In the lab, InAs (F-43m) shows a highest zone-centre phonon of 221.8 cm⁻¹ (polycrystal, 295 K, micro-Raman). Calculations on ZB InAs with GFN1-xTB (tight binding) (remark: without LO-TO splitting) yield a maximum zone-center phonon frequency (no LO-TO splitting) of 228 cm⁻¹.

With MACE-MPA-0 (machine-learned potential), we obtain for rhombohedral CdZn<sub>6</sub>Se<sub>2</sub>Te<sub>5</sub> (R3m) (remark: without LO-TO splitting) a maximum zone-center phonon frequency (no LO-TO splitting) of 211 cm⁻¹.

With SevenNet-l3i5 (machine-learned potential), we obtain for rhombohedral CuZnSi<sub>2</sub>O<sub>6</sub> (R3) (remark: without LO-TO splitting) a maximum zone-center phonon frequency (no LO-TO splitting) of 719 cm⁻¹.

Calculations on Cu2SSe (R3m) with PBE (remark: without LO-TO splitting) yield a maximum zone-center phonon frequency (no LO-TO splitting) of 299 cm⁻¹.

In experiments on unstrained Cs2TeCl6 (Fm-3m), the highest zone-centre phonon is 289 cm⁻¹ (single crystal, Raman). With PBEsol, we obtain for vacancy-ordered double perovskite Cs<sub>2</sub>TeCl<sub>6</sub> (Fm-3m) (ε<sub>biax</sub> = +1% in the (001) plane) (remark: without LO-TO splitting) a maximum zone-center phonon frequency (no LO-TO splitting) of 277 cm⁻¹.

With SevenNet-0 (machine-learned potential), we obtain for tetragonal InTiCN (P4/mmm) (remark: doubtful: it relaxed to a cell whose proportions differ from the given one's by over 8%; without LO-TO splitting) a maximum zone-center phonon frequency (no LO-TO splitting) of 598 cm⁻¹.

Calculations on trigonal Zn<sub>3</sub>S<sub>2</sub>Te (P3m1) with r²SCAN (remark: without LO-TO splitting) yield a maximum zone-center phonon frequency (no LO-TO splitting) of 331 cm⁻¹.

Calculations on Ge3Si (C2/m) (-2% biaxial strain in the (001) plane) with Tersoff (force field) (remark: without LO-TO splitting) yield a maximum zone-center phonon frequency (no LO-TO splitting) of 519 cm⁻¹.

Calculations on GeSi7 (P-4m2) (-2% biaxial strain in the (001) plane) with Tersoff (force field) (remark: without LO-TO splitting) yield a maximum zone-center phonon frequency (no LO-TO splitting) of 544 cm⁻¹.

Calculations on WC-type VN with PBE (remark: without LO-TO splitting) yield a maximum zone-center phonon frequency (no LO-TO splitting) of 583 cm⁻¹.

With PBE, we obtain for trigonal AgAlTe<sub>2</sub> (P-3m1) (remark: without LO-TO splitting) a maximum zone-center phonon frequency (no LO-TO splitting) of 263 cm⁻¹.

Calculations on a freestanding sheet of ordered Sn<sub>0.5</sub>Ge<sub>0.5</sub>Te (biaxially strained in plane by +4%) with PBEsol (remark: without LO-TO splitting) yield a maximum zone-center phonon frequency (no LO-TO splitting) of 190 cm⁻¹.